intermetallic MnPd3 (space group No. 221), lattice parameters set to MnNi3 values / DFT-PBE / incompressibility: 553 GPa
CsKAgSbCl6 (space group No. 216) / DFT-r2SCAN / formation energy from the elements: -1.5 eV/atom
Ga4As3Bi (space group No. 25) / LAK (remark: doubtful) / density of states within about 0.2 eV of the Fermi energy: 0.005 states/eV per atom
InAlSb2 (indium aluminum antimonide) (space group No. 160), uniaxial [0001] strain of -2% / DFT-PBE / length of lattice vector a: 4.566 angstrom / unit cell dimension c: 21.83 angstrom / crystallographic density Dx: 4.870 g/cm3 / mean nearest-neighbour distance: 2.725 angstrom / shortest In nearest-neighbour distance: 2.817 angstrom / distance from indium to the furthest atom in its first coordination sphere: 2.840 angstrom
SnGe3Te4 (space group No. 166) / DFT-PBEsol / incompressibility: 53 GPa; vs experiment: SnGe3Te4 (alloy, R3m): bulk modulus = 34 GPa (resonant ultrasound spectroscopy at room temperature)
BaCd2P2 (barium cadmium phosphide) (space group No. 164) / CHGNet 0.3.0 (machine-learned potential) / incompressibility: 34 GPa
Be3SbBi (space group Pmm2) / DFT-PBE / formation energy from the elements: 0.4 eV/atom
Sc2Ti2O7 (scandium titanium oxide) (space group No. 12), uniaxial [100] strain of +1.5% / rigid-ion Morse (force field) / mean atomic volume: 13 Å^3/atom
WMo3S4Se4 (space group P3m1), +3.6% shear strain between [11-20] and [1-100] / GFN1-xTB (tight binding) / elastic strain energy: 4.426 meV atom⁻¹ / τ: 2.129 GPa
Ba2ZrTiO6 (barium zirconium titanium oxide) (space group No. 123), -2.4% (001) biaxial strain / MACE-MPA-0 (machine-learned potential) / elastic strain energy: 17.53 meV atom⁻¹ / average in-plane stress (tensile positive): -8.696 GPa
MoS2 (molybdenum sulfide), 2D sheet, lattice parameters set to MoSe2 values / DFT-r2SCAN / conduction band minimum below the vacuum level: 5.1 eV
Mn6RuPd (space group P-6m2), -0.75% biaxial strain in the (0001) plane / MACE-MPA-0 (machine-learned potential) / elastic strain energy: 1.025 meV atom⁻¹ / average in-plane stress (tensile positive): -1.776 GPa